Calculated properties

According to HSE06 hybrid DFT, AgBi11Ta4O28 [P1] has a computed bandgap energy of 1.44 eV.

According to r2SCAN meta-GGA, the (010) facet of orthorhombic MgSiN2 has a surface formation energy of 2.16 J/m2.

According to HSE06 hybrid DFT, Na2Ga2SiSe6 [I4/mcm] has a computed lowest direct bandgap of 2.64 eV.

Experiment gives ZnS (16-layer polytype, P63mc) a volume of 19.78 Å³/atom (diffraction). According to rev-vdW-DF2, ZnS [Pnma] has a volume of 20.9 Å³ per atom.

According to r2SCAN meta-GGA, the (110) facet of C15 HfCo2 [Fd-3m] has a surface formation energy of 2.63 J/m2.

According to r²SCAN+rVV10, GaCl2 [Pnna] has a shear modulus μ of 7 GPa and an elastic modulus of 19 GPa.

At the r²SCAN+rVV10 level, Al5As3S3 [Pmc2_1] shows a magnetic moment of 0.00 μB/atom.

At the the study of adsorption in HSE06 (starting from r²SCAN+rVV10's structures) level, the (100) facet of Ag2CdSiTe2Se2 [C2] shows a HSE06 adsorption energy of H of 1.19 eV.

According to GGA-PBEsol, Li4Mn3Si2 [Pm] has a formation energy from the elements of 0.10 eV/atom.

At the r2SCAN meta-GGA level, LiHfIrSn [F-43m] shows a volume of 16.6 Å³ per atom.

At the r2SCAN meta-GGA level, the (102) facet of K4Sc14S21 [C2/m] shows a surface formation energy of 0.49 J/m2.

According to r2SCAN meta-GGA, Tl2Si3O7 [P-421m] has a calculated density of 5.60 g cm⁻³, a signed distance to the hull of all other phases (positive above) of 82 meV/atom and a cohesive energy per atom of 5.58 eV/atom.